SnZrTe [#129] / isotropic Eliashberg theory in PBEsol / superconducting T<sub>c</sub> within the isotropic approximation to Eliashberg theory: 0.0 K
Mg2Ir3Si [P63/mmc] / isotropic Eliashberg theory in PBEsol / superconducting T<sub>c</sub> within the isotropic approximation to Eliashberg theory: 8.7 K
CuLa<sub>2</sub>Si<sub>3</sub> [#187] / isotropic Eliashberg theory in PBEsol / superconducting T<sub>c</sub> within the isotropic approximation to Eliashberg theory: 1.0 K
rock-salt SnAs [Fm-3m] / isotropic Eliashberg theory in r2SCAN / superconducting T<sub>c</sub> within the isotropic approximation to Eliashberg theory: 1.6 K; vs experimental value: superconducting temperature = 3.6 K (roughly, from the resistivity, on a crystal)
BiBa<sub>2</sub>Sb<sub>2</sub> [#71] / isotropic Eliashberg theory in PBEsol / superconducting T<sub>c</sub> within the isotropic approximation to Eliashberg theory: 6.5 K
NbTi<sub>2</sub>H<sub>2</sub> [#139] / isotropic Eliashberg theory in PBEsol / superconducting T<sub>c</sub> within the isotropic approximation to Eliashberg theory: 10.3 K
InNi<sub>5</sub>P [#123] / isotropic Eliashberg theory in PBEsol / superconducting T<sub>c</sub> within the isotropic approximation to Eliashberg theory: 0.0 K
AuAg [#187] / isotropic Eliashberg theory in PBEsol / superconducting T<sub>c</sub> within the isotropic approximation to Eliashberg theory: 0.0 K
Heusler InHfAu<sub>2</sub> / isotropic Eliashberg theory in PBEsol / superconducting T<sub>c</sub> within the isotropic approximation to Eliashberg theory: 0.3 K
La2Cu [Pnma] / isotropic Eliashberg theory in PBEsol / superconducting T<sub>c</sub> within the isotropic approximation to Eliashberg theory: 4.1 K
CuAu5 [P-62m] / isotropic Eliashberg theory in PBEsol / superconducting T<sub>c</sub> within the isotropic approximation to Eliashberg theory: 0.0 K
LuLa<sub>3</sub> [#221] / isotropic Eliashberg theory in PBEsol / superconducting T<sub>c</sub> within the isotropic approximation to Eliashberg theory: 4.8 K
Al<sub>2</sub>CaSi<sub>2</sub> [#164] / isotropic Eliashberg theory in PBEsol / superconducting T<sub>c</sub> within the isotropic approximation to Eliashberg theory: 0.0 K
ZnMgLi<sub>2</sub> [#225] / isotropic Eliashberg theory in PBEsol / superconducting T<sub>c</sub> within the isotropic approximation to Eliashberg theory: 0.9 K
GaAuLa [#109] / isotropic Eliashberg theory in PBEsol / superconducting T<sub>c</sub> within the isotropic approximation to Eliashberg theory: 7.0 K
ZrMg<sub>2</sub>Li [#187] / isotropic Eliashberg theory in PBEsol / superconducting T<sub>c</sub> within the isotropic approximation to Eliashberg theory: 2.2 K
Pb<sub>2</sub>AuPd [#164] / isotropic Eliashberg theory in PBEsol / superconducting T<sub>c</sub> within the isotropic approximation to Eliashberg theory: 0.9 K
Ga<sub>2</sub>YLa<sub>2</sub> [#127] / isotropic Eliashberg theory in PBEsol / superconducting T<sub>c</sub> within the isotropic approximation to Eliashberg theory: 2.8 K
RhLi<sub>2</sub> [#191] / isotropic Eliashberg theory in PBEsol / superconducting T<sub>c</sub> within the isotropic approximation to Eliashberg theory: 0.0 K
Co<sub>2</sub>ThB<sub>2</sub>C [#139] / isotropic Eliashberg theory in PBEsol / superconducting T<sub>c</sub> within the isotropic approximation to Eliashberg theory: 0.0 K
Ni<sub>2</sub>ScSi<sub>2</sub> [#139] / isotropic Eliashberg theory in PBEsol / superconducting T<sub>c</sub> within the isotropic approximation to Eliashberg theory: 0.0 K
α-ThSi2-type CaSi<sub>2</sub> / isotropic Eliashberg theory in PBEsol / superconducting T<sub>c</sub> within the isotropic approximation to Eliashberg theory: 0.5 K; vs experimental value: superconducting temperature = 1.58 K (α-ThSi2 type, phase made at high pressure)
Li4GeSi [R3m] / isotropic Eliashberg theory in PBEsol / superconducting T<sub>c</sub> within the isotropic approximation to Eliashberg theory: 0.0 K
PbTlMg<sub>2</sub> [#225] / isotropic Eliashberg theory in PBEsol / superconducting T<sub>c</sub> within the isotropic approximation to Eliashberg theory: 2.6 K